crystal, space group, experiment, functional, atomic volume [Å³/atom]
Ti8In2Sb, C2/m, -, DFT (r2SCAN), 18.3
Ca₂NaScTe₄, "P2/m, No. 10", -, r2SCAN+rVV10, 29.8
beta-pentalithium aluminate, -, volume 9.35 Å³/atom (diffraction), DFT (r2SCAN), 9.2
Cs₂CuF₆Rb, "Fm3̄m, No. 225", -, DFT (r2SCAN), 18.9